Computed values

At the r2SCAN+D3(BJ) level, Cl₆LiNa₂Rh [R3] shows a V/N of 22.7 Å³ per atom. According to MACE-MPA-0 (machine-learned potential), Cu₃Mg₂P [R-3m] (in the Mg₂Cu₃As lattice) (remark: without LO-TO splitting) has a highest Γ-point phonon frequency of 255 1/cm. At the DFT-PBEsol level, Mg₃Se₇Zn₄ [R3] shows a V/N of 23.9 Å³ per atom. According to PET-OMat-S (machine-learned potential), Mg2CdZn2Te5 [R3m] has an incompressibility of 37 GPa. According to PET-MAD-S 1.6 (machine-learned potential), C₃SSe₂Y₆ [C2/m] (biaxial ε_∥ = +0.5%, (001) plane) (remark: without LO-TO splitting) has a highest Γ-point phonon frequency of 459 1/cm. According to mBJ, KLiO [P4/nmm] has a conduction-band effective mass of 0.63 m0. At the AM05 level, BiFeLa₃ [R3m] shows a V/N of 28.1 Å³ per atom. At the DFT-PBEsol level, SnTe₄Zn₃ [I-42m] shows a formation energy per atom of -0.22 eV/atom. According to PET-OMat-S (machine-learned potential), R-niobia (uniaxially strained by -2% along [001]) has a minimum optical phonon frequency ω_min at the Γ point (imaginary modes negative) of 111.8 1/cm. According to DFT-r2SCAN, Al₃La₄Ni [Pmm2] (in the La₄NiGa₃ lattice) has a minimum optical phonon frequency ω_min at the Γ point (imaginary modes negative) of -26.79 1/cm. According to PET-MAD-S 1.6 (machine-learned potential), Ge₂Ti₂VZr [P-4m2] has a formation energy per atom of -0.53 eV/atom. At the PET-OMat-S (machine-learned potential) level, GeHf [Pnma] shows a V/N of 18.6 Å³ per atom. At the DFT-PBEsol level, HgMg₃Te₄ [P-43m] (at 8 GPa) (remark: without LO-TO splitting) shows a highest Γ-point phonon frequency of 322 1/cm. According to DFT-r2SCAN, AgN₂SiTi₄ [P-6m2] has a V/N of 12.9 Å³ per atom. At the DFT-HSE06 level, Ca2N2F [C2/c] (-1% biaxial strain in the (001) plane) shows a calculated E_gap of 0.00 eV. At the DFT-PBEsol level, Cd4Zn4S7Se [P3m1] shows a calculated lowest direct band-gap energy E_dir of 0.691 eV. At the WC level, InPSi [R3m] (remark: doubtful: it includes the strain energy of another functional's geometry) shows a formation energy per atom of -0.08 eV/atom. At the HSE06+D3(BJ) level, AuHTe [P-1] shows a DOS near E_F (about ±0.2 eV) of 0.090 states/eV per atom. According to DFT (LDA), CsK3S2 [P-4m2] (remark: doubtful: it includes the strain energy of another functional's geometry) has a formation energy per atom of -1.14 eV/atom. At the DFT-PBEsol level, CaO₆Sc₂Sn [R3] shows a calculated lowest direct band-gap energy E_dir of 3.692 eV. At the HSE06+D3 level, YFI2 [P63/mmc] shows a ρ of 5.238 g/cm^3, a nearest-neighbor distance averaged over all atoms of 2.769 Å, a lattice constant a of 4.074 Å, a c lattice constant of 15.95 Å and a mean I-site bond distance (CN = 6) of 3.185 Å. According to DFT-r2SCAN, manganese distannide [P4/mmm] (remark: not the ground state) has a V/N of 24.0 Å³ per atom. Experimentally, MnSn2 (I4/mcm) has a volume of 19.94 Å³/atom (157 K, diffraction). At the DFT-PBEsol level, MoZr₄ [I4/m] (in the Ti₄Mo lattice) shows a calculated E_gap of 0.00 eV. At the DFT (LDA) level, AlLaS₂ [P2₁/m] (remark: doubtful: it includes the strain energy of another functional's geometry) shows a formation energy per atom of -1.60 eV/atom. At the Hartree-Fock level, GeMg₆O₈ [Fm-3m] shows a calculated E_gap of 15.07 eV. At the HSE12 level, L10 AuCu shows a calculated E_gap of 0.00 eV. At the r2SCAN+rVV10 level, NiV₄ [C2/m] (biaxial ε_∥ = +3%, (001) plane) shows a DOS near E_F (about ±0.2 eV) of 0.969 states/eV per atom, an E_strained − E_unstrained of 20.96 meV per atom and a mean biaxial stress (tension positive) of 9.079 GPa. At the DFT-r2SCAN level, BeHgSe₃Zn [Imm2] shows a calculated E_gap of 1.16 eV. At the DFT-HSE06 level, S₃Sr₄Te [Pm-3m] (remark: doubtful: it includes the strain energy of another functional's geometry) shows a SrS–SrTe mixing energy (Fm-3m endmembers as reference) of 86.54 meV per atom. At the rVV10 level, ZrMo2S8 [P-3m1] shows a minimum optical phonon frequency ω_min at the Γ point (imaginary modes negative) of -26.83 1/cm. According to DFT-PBEsol, ZrTiPt [P4/nmm] has a V/N of 17.5 Å³ per atom. According to HISS, AlCu₂ [Cmmm] (remark: doubtful: it relaxed to a cell whose proportions differ from the given one's by over 8%) has a calculated E_gap of 0.00 eV.